At the GGA-PBE level, Cd4SSeTe2 [R3m] (+1.5% biaxial strain in the (0001) plane) shows an out-of-plane strain normal to (0001) of -1.172 %.
At the GGA-PBE level, orthorhombic La-123 (-1.5% biaxial strain parallel to (001)) shows a strain energy per atom of 5.075 meV per atom and a mean in-plane stress σ_∥ (positive = tensile) of -3.836 GPa.
At the PBE+D3(BJ) level, HfSnS₂Se₂ [No. 10] shows a frequency of the lowest Γ-point optical mode (negative values denote imaginary frequencies) of 36.59 cm-1.
According to DFT-LDA, magnesium germanium nitride (MgGeN₂) [No. 156] (-1.5% biaxial strain parallel to (0001)) has a mean atomic volume of 11.4 Å³/atom.
At the CHGNet 0.3.0 (machine-learned potential) level, Cd3S2Te [P3m1] (-2% biaxial strain in the (0001) plane) shows a strain energy per atom of 3.547 meV per atom and a mean in-plane stress σ_∥ (positive = tensile) of -0.873 GPa.
According to GGA-PBEsol, cubic perovskite cesium manganese trifluoride (remark: not the ground state) has a bulk modulus K of 70 GPa.
According to GGA-PBEsol, LaYAl2O6 [I-42m] (-4.5% uniaxial strain along [001]) has a computed smallest valence-to-conduction band gap at the same k-point of 3.945 eV.
According to GGA-PBE, IrNiCu₂ intermetallic [No. 25] has an E_f of 0.08 eV/atom.
According to GGA-PBE, Sr₃CuFe₂O₆ (strontium copper iron oxide) [No. 123] (+1.5% uniaxial strain parallel to [100]) has a DOS near E_F (about ±0.4 eV) of 0.382 states/eV per atom, a spin polarization near E_F of -60.04 %, a largest single-site spin moment (m_max) of 3.026 μ_B, a strain energy per atom of 1.658 meV per atom and an axial stress under uniaxial loading (tensile positive) of 2.616 GPa.
According to DFT-LDA, WMo3N4 [P-6m2] (-1.5% uniaxial strain along [0001]) has a DOS near E_F (about ±0.2 eV) of 0.355 states/eV per atom, a strain energy per atom of 5.109 meV per atom and an axial stress under uniaxial loading (tensile positive) of -11.08 GPa.
At the GGA-PBEsol level, TaTiC2 [P4/mmm] shows a density ρ of 10.01 g/cm3, a nearest-neighbor distance averaged over all atoms of 2.180 Å, a lattice parameter along the a axis of 3.101 Å, a unit cell dimension c of 4.361 Å and a mean distance d_avg of the 6 nearest atoms from the Ti site of 2.189 Å.
According to GGA-PBE, MgZnO2 [P3m1] (+1.5% biaxial strain in the (11-20) plane, other dimensions held) has a strain energy per atom of 4.307 meV per atom and a mean in-plane stress σ_∥ (positive = tensile) of 3.816 GPa.
At the r²SCAN level, Co₃Cd₄ intermetallic [No. 12] shows a magnetic moment per atom of 0.69 Bohr magnetons per atom.
At the GGA-PBEsol level, IrCo₂Si₆ (iridium cobalt silicide) [No. 71] shows a density ρ of 6.611 g/cm3, a nearest-neighbor distance averaged over all atoms of 2.320 Å, a lattice parameter along the a axis of 3.796 Å, a b-axis lattice constant of 5.560 Å, a unit cell dimension c of 11.39 Å and a mean distance d_avg of the 8 nearest atoms from the Ir site of 2.447 Å.
At the PBE+D3 level, cuprite-type silver(I) oxide (remark: without LO-TO splitting) shows a highest phonon wavenumber at q = 0 (without LO–TO splitting) of 516 cm-1. Measurements on it find a highest zone-centre phonon of 540 cm⁻¹ (powder, 300 K, far-infrared absorption).
At the r²SCAN level, D03 Fe₃Ga [No. 225] (remark: without LO-TO splitting) shows a highest phonon wavenumber at q = 0 (without LO–TO splitting) of 288 cm-1.
At the GGA-PBE level, a 2D sheet of ordered Hf₀.₅Ti₀.₅SeTe (uniaxially strained in-plane by +1.2%, normal to a shortest lattice vector) shows a DOS near E_F (about ±0.2 eV) of 0.262 states/eV per atom, a strain energy per atom of 1.001 meV per atom and a 2D uniaxial stress σ (positive in tension) of 0.603 N/m.
According to GGA-PBEsol, CuZnSSe [No. 156] (-1% biaxial strain parallel to (101̄0)) has a DOS near E_F (about ±0.2 eV) of 0.474 states/eV per atom and a mean magnitude of the group velocity on the Fermi surface of 3.965 10⁵ m/s.
According to r²SCAN, LiPt₂Sn intermetallic [No. 194] (-0.75% biaxial strain parallel to (0001)) has a lattice parameter along the a axis of 4.432 Å, a unit cell dimension c of 8.243 Å, a density ρ of 12.22 g/cm3, a nearest-neighbor distance averaged over all atoms of 2.686 Å, a min. Li–1NN distance of 2.775 Å and a distance from Li to its farthest first-shell neighbor of 3.285 Å.
At the GGA-PBE level, alpha-iron trifluoride (remark: not the ground state; doubtful: the gap is so narrow that the bands may be inverted) shows an effective mass of electrons of 1.89 m_e.
At the PET-MAD-S 1.6 (machine-learned potential) level, PdPt2NiSi4 [Pm] (at 4 GPa) shows a mean atomic volume of 13.9 Å³/atom.
At the r²SCAN level, LaLuIn2O6 [R32] shows a computed smallest valence-to-conduction band gap at the same k-point of 3.384 eV.
According to rigid-ion Morse (force field), tetragonal zirconium dioxide (under 2.5 GPa pressure) (remark: doubtful: this method may have relaxed the cell to another structure than the given one) has a frequency of the lowest Γ-point optical mode (negative values denote imaginary frequencies) of 447.0 cm-1.
At the HSE level, Ba2SrPbO [P4/mmm] (+2.4% biaxial strain in the (001) plane) shows a computed smallest valence-to-conduction band gap at the same k-point of 0.190 eV.